formula; space group; system; observed; method; remark; result
Li2GeCl4; I4/mmm; on the lattice of Li2GeBr4; -; DFT (LDA); -; conduction-band effective mass 0.30 mₑ
Hf4WC2N3; I4mm; -; -; DFT-r2SCAN; -; E_form -1.40 eV per atom
Mg6S2SeTe3; P31m, #157; -0.5% biaxial strain in the (0001) plane; -; DFT-PBEsol; -; conduction-band effective mass 0.22 mₑ
C4GeHf4Sn; I-4, #82; on the lattice of GeTa4C4Sn; -; DFT-HSE06; -; calculated direct band gap 1.060 eV
massicot (OPb); -; +2% uniaxial strain along [010]; unstrained OPb (P4/nmm): smallest direct gap 2.84 eV (300 K, optical absorption); r2SCAN+rVV10; -; calculated direct band gap 2.684 eV
Ni2ReRh5; I4/mmm, #139; -; -; v2-sregTM; -; net spin moment 0.17 μ_B/atom
C6H14N8NiO2; P21/c; at 8 GPa; -; rVV10; -; conduction-band effective mass 3.74 mₑ
MnSe; P-3m1, #164; -; MnSe (NaCl type, Fm-3m): band gap 2.5 eV; DFT-HSE06; -; calculated energy band gap 2.76 eV
Ba2UAg2S5; C2/m; -; -; DFT-HSE06; -; calculated energy band gap 1.87 eV
C26H18Se2; P-1, #2; -; a = 10.598, b = 11.575, c = 9.947 Å (single crystal, 292.2 K, single-crystal X-ray diffraction, on the paper's own axes); r2SCAN+D3(BJ); -; "lattice parameter a 9.830 Å; cell length b 10.31 Å; cell length c 11.18 Å; density ρ 1.696 g/cc; mean distance to the closest neighbouring atom 1.172 Å; distance from selenium to the closest atom in its first coordination shell 1.915 Å"
H6ITl; R-3m, #166; -; -; DFT (LDA); doubtful: it includes the strain energy of another functional's geometry; E_form 0.41 eV per atom
AlB2-type B2Ta; -; -; -; AM05; -; "electronic density of states near the Fermi level (within about 0.2 eV) 0.332 states/eV per atom; average band velocity magnitude at E_F 8.762 10⁵ m/s"
AgTi2; I4/mmm, #139; -; -; AM05; -; calculated energy band gap 0.00 eV
MgMoN2; P6_3/mmc, #194; +1.5% shear strain between [11-20] and [0001]; -; HSE06+BSE; -; median of the energy distribution of optical transitions 4.526 eV
Ni12SnSi3; P4/mmm; -; -; SevenNet-0 (machine-learned potential); -; "C44 68.18 GPa; isotropic Poisson ratio (VRH) 0.362; longitudinal wave velocity of the polycrystalline aggregate 5.646 km/s; isotropic aggregate V_S 2.626 km/s; Debye temperature Θ_D from the average sound velocity 392.7 K"
BeTe2Zn; Pm, #6; Pm order with 58% unlike pairs; -; AM05; -; calculated energy band gap 1.83 eV
GeRu3; Fm-3m, #225; -; -; SCAN+rVV10; doubtful; mean atomic volume 13.8 A^3/atom
Mg2Pb3S5; C2/m, #12; -; -; SevenNet-l3i5 (machine-learned potential); -; mean atomic volume 23.7 A^3/atom
Ge3Mo4W; I4/mcm, #140; -; -; PET-MAD-S 1.6 (machine-learned potential); -; "C44 88.74 GPa; isotropic Poisson ratio (VRH) 0.277; longitudinal wave velocity of the polycrystalline aggregate 5.631 km/s; isotropic aggregate V_S 3.127 km/s; Debye temperature Θ_D from the average sound velocity 419.8 K"
Ba3P4Pd2; C2/m, #12; -; -; DFT-r2SCAN; -; softest optical mode frequency at q = 0 (negative if unstable) -122.0 cm-1
β-Br3CsPb; -; -1% uniaxial strain along [100]; -; DFT-HSE06; -; "calculated direct band gap 2.506 eV; E_strain 0.196 meV atom⁻¹; stress along the uniaxial loading direction (positive for tension) -0.130 GPa"
S6SeTeZn8; Pm, #6; -; -; Stillinger-Weber (force field); -; mean atomic volume 21.4 A^3/atom
Al2O7Ti2; C2/c, #15; +1.5% uniaxial strain along [001]; -; DFT-r2SCAN; -; mean atomic volume 12.0 A^3/atom
Hf5Ta4; P-3m1, #164; -; -; HSE12s; -; calculated energy band gap 0.00 eV
Co4GeV; Pmc2_1, #26; -; -; WC; doubtful: it includes the strain energy of another functional's geometry; E_form -0.20 eV per atom
Ga12V; Im-3, #204; -; -; PET-OMat-S (machine-learned potential); -; "longitudinal wave velocity of the polycrystalline aggregate 3.481 km/s; isotropic aggregate V_S 1.583 km/s; Debye temperature Θ_D from the average sound velocity 204.5 K"
Hg2MgTe6Zn3; Cm, #8; -; -; PET-OMAD-S (machine-learned potential); -; mean atomic volume 31.0 A^3/atom
ScO2; C2/m; -; -; DFT-HSE06; -; mean atomic volume 10.5 A^3/atom
AgCdCuSiTe4; I-4, #82; +1.6% biaxial strain in the (001) plane, other dimensions held; -; DFT-PBEsol; -; calculated direct band gap 0.146 eV
Li4CuCl5; R3m; -; -; DFT-PBEsol; -; E_form -1.58 eV per atom
scheelite CaO4W; -; -3% uniaxial strain along [001]; -; DFT-PBEsol; -; calculated energy band gap 3.99 eV
Ba4Zr3TiO12; P4/mmm; at 2 GPa; -; HSE03; -; calculated direct band gap 3.144 eV